Calculated properties

vdW-DF3-opt2 gives zircon-type ScPO₄ [I4₁/amd] a lattice constant a of 6.589 Å and a lattice constant c of 5.811 Å. Measurements on ScPO4 (I41/amd) find a = 6.573, c = 5.792 Å (powder X-ray diffraction).